Calculated properties

According to SevenNet-l3i5 (machine-learned potential), LiGa (space group Fd-3m, cubic) has a lowest optical-branch frequency at the BZ center (negative for an imaginary mode) of 109.7 cm⁻¹.

According to DFT (LDA), SnZnS2 (space group P-6m2, hexagonal) (external pressure of 1 GPa) (remark: doubtful: the gap is so narrow that the bands may be inverted) has an orientationally averaged effective hole mass (harmonic average) of 1.048 m_e.

According to MACE-MPA-0 (machine-learned potential), Al3N2As (space group P3m1, trigonal) has an atomic volume of 14.0 Å^3/atom.

At the LAK level, FeNiSi4 (space group P4/mmm) shows a theoretical Eg of 0.00 eV.

At the DFT (PBEsol) level, ScYAlN3 (space group Imm2) shows an orientationally averaged effective hole mass (harmonic average) of 0.412 m_e.

According to DFT (PBEsol), Sn3As5 (space group R3m, rhombohedral) (external pressure of 1 GPa) has a cell parameter a of 7.965 Å, a unit-cell edge length c of 9.924 Å, a crystallographic density Dx of 6.676 g/cm^3, a ⟨dNN⟩ of 2.650 Å and a mean bond length between the Sn site and its 6 nearest neighbours of 2.840 Å.

At the DFT (PBE) level, InTe2 (space group P-3m1) shows a cell parameter a of 4.383 Å, a unit-cell edge length c of 5.554 Å, a crystallographic density Dx of 6.649 g/cm^3, a ⟨dNN⟩ of 3.023 Å, a shortest In nearest-neighbour distance of 3.023 Å and a distance from In to its farthest first-shell neighbor of 3.023 Å.

At the EAM (force field) level, Au5Ag2 (space group R-3m, rhombohedral) (under biaxial strain of +1.5% in the (0001) plane, other dimensions fixed) shows a strain energy per atom of 7.257 meV per atom and a mean in-plane stress σ∥ (positive = tensile) of 4.326 GPa.

According to MACE-MPA-0 (machine-learned potential), rutile TiO2 (space group P42/mnm) (+3% uniaxial strain along [001], other dimensions held) has a strain energy per atom of 12.63 meV per atom and a uniaxial stress (tension positive) of 12.37 GPa.

At the PET-OMat-S+D3(BJ) (machine-learned potential) level, a two-dimensional structure of ZrSnSe4 (+1.5% in-plane biaxial strain) shows a lowest optical-branch frequency at the BZ center (negative for an imaginary mode) of 19.79 cm⁻¹.

According to PET-OMat-S (machine-learned potential), copper(II) oxide (CuO) (space group Cmc2_1, orthorhombic) has an atomic volume of 11.5 Å^3/atom. When CuO (C2/c) is measured, the volume is 10.13 Å³/atom (diffraction).

According to DFT (PBE), Sn3Se2Te (space group P-3m1) (+1.5% biaxial strain in the (0001) plane, other dimensions held) has a lowest optical-branch frequency at the BZ center (negative for an imaginary mode) of -58.97 cm⁻¹.

According to DFT (LDA), MnMoGe2 (space group P2_1, monoclinic) (-2% (001) biaxial strain) has a magnetic moment of 0.53 Bohr magnetons per atom.

At the DFT (PBEsol) level, Ta3NbC4 (space group C2/m, monoclinic) (under biaxial strain of +3% in the (001) plane, other dimensions fixed) shows a density of states within about 0.2 eV of the Fermi energy of 0.356 states/eV per atom, a strain energy per atom of 47.23 meV per atom and a mean in-plane stress σ∥ (positive = tensile) of 21.46 GPa.

According to DFT (PBEsol), In2NP (space group P3m1, trigonal) has a lowest optical-branch frequency at the BZ center (negative for an imaginary mode) of 56.57 cm⁻¹.

At the PET-MAD-S 1.6 (machine-learned potential) level, Hf2CN (space group R-3m, rhombohedral) (-3% (0001) biaxial strain) shows a strain energy per atom of 33.14 meV per atom and a mean in-plane stress σ∥ (positive = tensile) of -15.42 GPa.

According to DFT (PBEsol), MnTe (space group Cmc21) (+1.5% uniaxial strain along [010]) (remark: doubtful) has an orientationally averaged effective hole mass (harmonic average) of 1.425 m_e. In the lab, MnTe (hexagonal, P63/mmc) shows a hole mass of 0.47 m_e (5e+19 carriers per cm³, 77 to 240 K, p-type, from thermopower).

At the DFT (PBE) level, SnSi3 (space group P-4m2, tetragonal) shows a lowest optical-branch frequency at the BZ center (negative for an imaginary mode) of 97.98 cm⁻¹.

According to DFT (PBEsol), Sr3ZrTi2O9 (space group P-3m1, trigonal) has a theoretical minimum direct band gap of 2.397 eV.

According to rev-vdW-DF2, MgAl (space group Fd-3m) has a theoretical Eg of 0.00 eV. Experimentally, MgAl (phase not stated) has a band gap of 0 eV (metallic, no gap).

At the DFT (PBEsol) level, C11b tungsten disilicide (-3.6% (001) biaxial strain) shows a cell parameter a of 3.089 Å, a unit-cell edge length c of 7.941 Å, a crystallographic density Dx of 10.52 g/cm^3, a ⟨dNN⟩ of 2.553 Å, a shortest W nearest-neighbour distance of 2.553 Å and a distance from W to its farthest first-shell neighbor of 2.649 Å. Measurements on unstrained WSi2 (MoSi2 type (C11b), I4/mmm) find a density of 9.75 g/cm³ (X-ray density). Measurements on unstrained WSi2 (body-centered tetragonal, I4/mmm) find a = 3.22, c = 7.87 Å (X-ray diffraction).

At the DFT (PBEsol) level, AgReS4 (space group I41/amd) (remark: doubtful) shows an average electron effective mass of 1.96 m_e.

At the PET-OMat-S (machine-learned potential) level, HfZrVN3 (space group P3m1, trigonal) (under biaxial strain of -2.4% in the (0001) plane, other dimensions fixed) shows a strain energy per atom of 21.41 meV per atom and a mean in-plane stress σ∥ (positive = tensile) of -13.67 GPa.

At the DFT (PBE) level, ZrTi2NbN4 (space group P2/m, monoclinic) shows a density of states within about 0.2 eV of the Fermi energy of 0.416 states/eV per atom.

According to DFT (PBE), GaAlN2 (space group R3m, rhombohedral) (constrained to the InAlN2 lattice) has a G_Hill of 90.81 GPa, a VRH Young's modulus of 198.2 GPa, a second-order elastic constant C11 of 225.5 GPa, a second-order elastic constant C12 of 25.14 GPa and a second-order elastic constant C13 of 3.30 GPa.

At the DFT (PBEsol) level, AlBN2 (space group Cm) (+1.6% biaxial strain in the (100) plane) shows a strain energy per atom of 7.675 meV per atom and a mean in-plane stress σ∥ (positive = tensile) of 8.737 GPa.

At the SevenNet-l3i5 (machine-learned potential) level, Fe2CoNi (space group P2/m, monoclinic) (remark: without LO-TO splitting) shows a highest phonon wavenumber at q = 0 (without LO–TO splitting) of 326 cm⁻¹.

At the DFT (PBE) level, Cr3Co3B (space group Fd-3m, cubic) shows an atomic volume of 10.5 Å^3/atom.

According to DFT (PBEsol), cubic zirconium monocarbide has a compression modulus of 237 GPa. As measured, it has a bulk modulus of 214.2 GPa (NaCl type (B1), 298 K, sample density 6.118 g/cm3).

At the MACE-MPA-0 (machine-learned potential) level, PtNi3Al4 (space group P4/mmm, tetragonal) (+1.6% (001) biaxial strain) shows a strain energy per atom of 1.874 meV per atom and a mean in-plane stress σ∥ (positive = tensile) of 1.474 GPa.

According to DFT (PBE), Al8PAs6Sb (space group Pmm2, orthorhombic) (remark: doubtful) has an orientationally averaged effective hole mass (harmonic average) of 0.422 m_e.

At the DFT (PBEsol) level, Sr3Ru2SnO9 (space group Cmmm, orthorhombic) (-1.5% (001) biaxial strain) shows a theoretical Eg of 0.00 eV.